Cs2TlBiCl6 [P21/c]; r2SCAN+rVV10; shear modulus: 8 GPa; tensile modulus: 21 GPa
Be₂B₂O₅ [P2₁, No. 4]; DFT-r2SCAN; magnetization M: 0.00 Bohr magnetons per atom
K₂MgSbI [P4/nmm, No. 129]; optB86b-vdW; density ρ: 3.24 g cm⁻³; formation energy ΔEcp relative to the most competing phases: 21 meV atom⁻¹
RbThF₅ [Cmcm, No. 63]; DFT-r2SCAN; volume per atom: 16.7 Å^3/atom
Gd₂Cl₃ [C2/m, No. 12]; DFT-r2SCAN; volume per atom: 27.4 Å^3/atom [expt.: volume 26.74 Å³/atom (diffraction)]
PbICl [P4/nmm, No. 129]; r2SCAN+rVV10; volume per atom: 30.4 Å^3/atom
PuSBr [Pmmn, No. 59]; r2SCAN+rVV10; magnetization M: 0.00 Bohr magnetons per atom
NaBiV2O6 [P4mm]; r2SCAN+rVV10; magnetization M: 0.00 Bohr magnetons per atom
K₃CrO₄ [I-42m, No. 121]; r2SCAN+U (remark: the magnetic order is undecided); highest magnetic moment on any atom: 0.78 μ_B; saturation magnetisation μ_0M_s: 0.00 T; energy of the lowest non-ferromagnetic order relative to the ferromagnetic state: -1 meV per magnetic atom
MgBeSi2N4 [Pc]; DFT-r2SCAN; density ρ: 3.19 g cm⁻³; formation energy ΔEcp relative to the most competing phases: 43 meV atom⁻¹; cohesive energy: 5.59 eV/atom
LiTl2FeCl6 [R-3m]; r2SCAN+U+rVV10; highest magnetic moment on any atom: 4.06 μ_B; saturation magnetisation μ_0M_s: 0.00 T; energy of the lowest non-ferromagnetic order relative to the ferromagnetic state: -7 meV per magnetic atom
KLi₆MoO₆ [R-3m, No. 166]; DFT-r2SCAN; ΔEf: -2.08 eV/atom
Ca₂Fe₃O₃S₂ [P4/mmm, No. 123]; DFT-r2SCAN; highest magnetic moment on any atom: 3.38 μ_B; saturation magnetisation μ_0M_s: 0.28 T; unsigned degree of spin polarisation at EF: 32 %; energy of the lowest non-ferromagnetic order relative to the ferromagnetic state: -19.1 meV per magnetic atom
Mn₄PbBi₃ [P6₃/mmc, No. 194]; DFT-r2SCAN; volume per atom: 24.0 Å^3/atom
ScIr₂Si₂ [I4/mmm, No. 139]; DFT-r2SCAN; theoretical energy band gap: 0.00 eV
CrVO2F [Cc]; r2SCAN+rVV10; volume per atom: 10.5 Å^3/atom